Calculated properties

| crystal | space group | system | functional | remark | result | experimental value |
|---|---|---|---|---|---|---|
| HgBrI | #36 | at 2 GPa | rev-vdW-DF2 | - | median photon energy hν for optical transitions 4.614 eV | - |
| Mg₄S₂SeTe | #156 | - | GGA-PBEsol | - | directional harmonic mean hole mass ⟨1/m_h*⟩⁻¹ 0.483 m0 | - |
| FePtPdCo | #119 | - | GGA-PBEsol | - | net magnetization 1.4 μB per atom | - |
| trippkeite (copper(II) metaarsenite) | - | - | r2SCAN+D3(BJ) | - | net magnetization 0.1 μB per atom | saturation moment per atom 0.15 μB (tetragonal trippkeite (schafarzikite type), 1.85 K, SQUID magnetization) |
| GaAl₄N₂P₃ | #119 | +0.5% uniaxial strain along [001] | PET-OMAD-S (machine-learned potential) | - | V/N 16 A^3/atom | - |
| SrZrP2O8 | P-3m1 | - | LAK | - | effective mass of electrons 0.87 m0 | - |
| naphthalene | #14 | at 1.5 GPa | HSE06+D3(BJ) | doubtful: the cell isn't fully relaxed | calculated direct band gap 3.908 eV | C10H8 (P21/c) at ambient pressure: band gap 5.0 eV (lower end of the quoted range of measured gaps) |
| MnCo2B4 | Immm | spins parallel | rMS-RPBEl | - | largest local magnetic moment (spin contribution) 1.681 Bohr magnetons | - |